With GGA-PBE, we obtain for TiSi2O6 in C2 (-3.6% uniaxial strain along [010]) a cell volume per atom of 14.8 Å³/atom.
Calculations on chalcopyrite AgAlSe2 (-4.5% biaxial strain in the (100) plane) with GGA-PBE yield a cell volume per atom of 24.3 Å³/atom. As measured, unstrained AgAlSe2 (I-42d) has a volume of 23.83 Å³/atom (diffraction).
Calculations on W2RuIrO8 in Cmm2 with GGA-PBEsol yield a cell volume per atom of 10.8 Å³/atom.
With optB88-vdW, we obtain for costibite (CoSbS) (-2% biaxial strain in the (100) plane) a cell volume per atom of 16.9 Å³/atom. When unstrained CoSbS (Pmn21) is measured, the volume is 17.15 Å³/atom (diffraction).